First-principles data

Q: What does r2SCAN+rVV10 give for tetragonal RaGa2Po4 (space group I422)?
A: The heat of formation is -0.67 eV atom⁻¹.

Q: What does DFT-r2SCAN give for monoclinic La3Pt2Ge4 (space group C2/m)?
A: The heat of formation is -1.11 eV atom⁻¹.

Task: estimate the DFT-r2SCAN result for tetragonal La2FeCuN (space group P4/mmm).
Answer: heat of formation -0.59 eV atom⁻¹

Task: estimate the r2SCAN+rVV10 result for orthorhombic Tl2AsF5 (space group Cmcm).
Answer: heat of formation -2.12 eV atom⁻¹

Task: estimate the DFT-r2SCAN result for monoclinic NdAlGe2O7 (space group P2_1/c).
Answer: heat of formation -2.65 eV atom⁻¹

Q: What does r2SCAN+rVV10 give for monoclinic Ba3Bi4O (space group P2_1/c)?
A: The heat of formation is -1.33 eV atom⁻¹.

Task: estimate the DFT-r2SCAN result for tetragonal Y2Pd4ZnAl3 (space group P-4m2).
Answer: heat of formation -0.83 eV atom⁻¹

Task: estimate the DFT-r2SCAN result for tetragonal W4Cr (space group I4/m).
Answer: heat of formation 0.10 eV atom⁻¹

Task: estimate the r2SCAN+rVV10 result for orthorhombic NH4CuPO4·H2O (space group Pmn2_1).
Answer: heat of formation -1.22 eV atom⁻¹

Task: estimate the DFT-r2SCAN result for tetragonal LaMgIn2Al (space group I-4m2).
Answer: heat of formation -0.41 eV atom⁻¹

Task: estimate the r2SCAN+U result for rhombohedral FeSb3(PO4)6 (space group R3).
Answer: heat of formation -2.16 eV atom⁻¹

Task: estimate the DFT-r2SCAN result for orthorhombic BaCu5Al2 (space group Immm).
Answer: heat of formation 0.01 eV atom⁻¹

Task: estimate the DFT-r2SCAN result for rhombohedral Ac2H4Se (space group R-3m).
Answer: heat of formation -1.16 eV atom⁻¹

Q: What does DFT-r2SCAN give for tetragonal SrLaRh2N2 (space group P-4m2)?
A: The heat of formation is -0.86 eV atom⁻¹.

Q: What does DFT-r2SCAN give for tetragonal CaCo4Sn2Ge4 (space group I-42m)?
A: The heat of formation is -0.19 eV atom⁻¹.

Q: What does DFT-r2SCAN give for MnNi6Pt5 (space group Cmmm)?
A: The heat of formation is -0.19 eV atom⁻¹.

Task: estimate the r2SCAN+rVV10 result for Ra3AsBr3 (space group Pm-3m).
Answer: heat of formation -2.01 eV atom⁻¹

Q: What does r2SCAN+rVV10 give for rhombohedral Sn3PoS8 (space group R-3m)?
A: The heat of formation is -0.39 eV atom⁻¹.

Q: What does r2SCAN+rVV10 give for CsCl-type RbI (space group Pm-3m)?
A: The heat of formation is -1.71 eV atom⁻¹.
Experiment gives RbI (Fm-3m) a formation enthalpy of -80.6 kcal/mol, or -1.75 eV/atom (single crystal, 298 K).

Task: estimate the r2SCAN+rVV10 result for monoclinic TlPdNpTe3 (space group P2_1/m).
Answer: heat of formation -0.71 eV atom⁻¹

Task: estimate the DFT-r2SCAN result for monoclinic CaSbF5 (space group P2_1/c).
Answer: heat of formation -3.22 eV atom⁻¹

Q: What does DFT-r2SCAN give for hexagonal NiPt (space group P-6m2)?
A: The heat of formation is -0.03 eV atom⁻¹.
In the lab, NiPt (P4/mmm) shows a formation enthalpy of -19 kJ/mol (298 K, calorimetry).

Q: What does DFT-r2SCAN give for orthorhombic La2RhSn4 (space group Amm2)?
A: The heat of formation is -0.79 eV atom⁻¹.

Task: estimate the r2SCAN+U result for K3Cu2NiF9 (space group P-3m1).
Answer: heat of formation -2.47 eV atom⁻¹